Q: What does PBEsol give for ScNi [Pm3̄m, No. 221]?
A: The mean atomic volume is 15.2 Å³/atom.
Experimentally, ScNi (Pm-3m) has a volume of 15.94 Å³/atom (diffraction).

Q: What does rVV10 give for ScAt3 [Cmcm]?
A: The mean atomic volume is 40.2 Å³/atom.

Q: What does r²SCAN-L give for Ru₄As₆BiP [Cm, No. 8] (remark: doubtful: it includes the strain energy of another functional's geometry)?
A: The ΔEf is -0.30 eV atom⁻¹.

Q: What does r2SCAN give for ZnGaSnSb₃ [Imm2, No. 44]?
A: The cell parameter a is 4.430 Å, the b is 4.453 Å, the c is 18.70 Å, the ρ is 5.572 g/cm3, the average nearest-neighbor distance is 2.681 Å and the average distance from Sb to its 4 nearest neighbors is 2.716 Å.

Q: What does r²SCAN+SOC give for β-WB [Cmcm] (+0.5% uniaxial strain along [001])?
A: The electronic DOS in a window of about ±0.2 eV centered on the Fermi energy is 0.379 states/eV per atom, the mean Fermi velocity ⟨vF⟩ is 6.686 10⁵ m/s, the E_strain is 0.308 meV/atom and the longitudinal stress in uniaxial tension (+) or compression (−) is 2.060 GPa.

Q: What does HSE06 give for MoNi [P4/nmm, No. 129]?
A: The computed band gap Eg is 0.00 eV.

Task: estimate the r²SCAN-L result for Ni₄PtAl₅ [P4/mmm, No. 123].
Answer: ΔEf -0.70 eV atom⁻¹

Task: estimate the r2SCAN result for TaNb2Au6 [R-3m] (at 4 GPa).
Answer: mean atomic volume 16.9 Å³/atom

Task: estimate the rev-vdW-DF2 result for GeS [P3m1] (-1% biaxial strain in the (0001) plane).
Answer: mean atomic volume 23.3 Å³/atom
In experiments on unstrained GeS (Pnma), the volume is 20.54 Å³/atom (diffraction).

Task: estimate the HSE06 result for MoRuNiAl [F4̄3m, No. 216] (remark: doubtful: the cell is unstable against strain in DFT).
Answer: C11 118.5 GPa, C12 274.7 GPa and C44 97.40 GPa

Task: estimate the PET-OMAD-S (machine-learned potential) result for Bi₄AsPSe₃S [Cm, No. 8].
Answer: mean atomic volume 25.8 Å³/atom

Q: What does PET-MAD-S 1.6+D3(BJ) (machine-learned potential) give for Al₅As₂P₃ [R3m, No. 160] (under biaxial strain of +0.75% in the (0001) plane)?
A: The E_strain is 1.283 meV/atom and the mean in-plane stress σ∥ (positive = tensile) is 1.277 GPa.

Q: What does HSE06 give for delafossite PtCoO₂ (under biaxial strain of +2.4% in the (0001) plane)?
A: The mean atomic volume is 10.5 Å³/atom.

Task: estimate the MN15-L result for rhombohedral BaBiO₃ ((112̄0) biaxial strain, ε∥ = +2.25%, ε⊥ = 0) (remark: doubtful: the cells may differ in a second way, such as a distortion that only some of them made, so their differences needn't come from the stated change).
Answer: computed Eg (direct) 1.324 eV

Task: estimate the r²SCAN-L result for Rb₃NbSe₄ [I4̄3m, No. 217].
Answer: me* 1.03 mₑ

Task: estimate the PBEsol result for Sb₂Al₃As₅ [I4̄m2, No. 119] (pressure: 3 GPa).
Answer: computed band gap Eg 0.00 eV

Task: estimate the optB88-vdW result for Mn3Cu [Pm-3m].
Answer: magnetization M 0.29 μB per atom

Q: What does LDA give for GaAl₂BSb₄ [Pm, No. 6]?
A: The me* is 0.21 mₑ.

Q: What does SevenNet-l3i5 (machine-learned potential) give for delta′-NbN (+1.6% strain along the [0001] axis, no transverse cell relaxation) (remark: without LO-TO splitting)?
A: The highest Γ-point phonon frequency is 642 cm⁻¹.

Task: estimate the PBEsol result for Eu₂Ag₂Al [Immm, No. 71].
Answer: bulk modulus K 54 GPa

Q: What does vdW-DF2 give for Ta₂Ru₂CN [Pm, No. 6]?
A: The ΔEf is -0.19 eV atom⁻¹.

Q: What does PBEsol give for RbScTe₂ [P6₃/mmc, No. 194] ((0001) biaxial strain, ε∥ = +1.6%, ε⊥ = 0)?
A: The E_strain is 3.842 meV/atom and the mean in-plane stress σ∥ (positive = tensile) is 1.136 GPa.

Task: estimate the HSE06 result for FeCuN [P4/nmm, No. 129] (pressure: 4 GPa).
Answer: lowest zone-center optical phonon frequency (negative if imaginary) 85.59 cm⁻¹

Q: What does r2SCAN give for WRh₆Sn [P4/mmm, No. 123]?
A: The electronic DOS in a window of about ±0.2 eV centered on the Fermi energy is 0.572 states/eV per atom.

Task: estimate the PBEsol result for ZrPt₂Cu [I4/mmm, No. 139].
Answer: lowest zone-center optical phonon frequency (negative if imaginary) 117.3 cm⁻¹, ρab (phonon-limited, 300 K) 12.46 micro-ohm cm, phonon-limited electrical resistivity ρc at 300 K 7.043 micro-ohm cm, dimensionless electron–phonon coupling λel-ph 0.186 and electron mean free path λ (300 K) 13.77 nm

Task: estimate the PBEsol result for Cs₃Ag₂Cl₂Br₃ [I4/mmm, No. 139].
Answer: directional harmonic mean hole mass ⟨1/mh*⟩⁻¹ 1.335 mₑ, C11 23.34 GPa, C12 24.89 GPa, C13 9.83 GPa, C33 30.46 GPa and C44 2.74 GPa

Q: What does HSE06 give for MgAlIn2 [I-4m2] (remark: without LO-TO splitting)?
A: The highest Γ-point phonon frequency is 194 cm⁻¹.

Task: estimate the DD-PBE0 result for LiRuF₆ [P312, No. 149].
Answer: magnetization M 0.38 μB per atom

Q: What does GFN1-xTB (tight binding) give for InAl₃P₃Sb [R3m, No. 160]?
A: The mean atomic volume is 23.1 Å³/atom.

Task: estimate the r²SCAN+SOC result for TiNbAu [P4/nmm, No. 129] (pressure: 4 GPa).
Answer: mean atomic volume 16.8 Å³/atom

Q: What does HSE06 give for CsCuSi2 [P42/mmc]?
A: The ΔEf is 0.52 eV atom⁻¹.

Q: What does vdW-DF-C09 give for Ag₂ZnSiS₂Te₂ [C2, No. 5]?
A: The ΔEf is -0.29 eV atom⁻¹.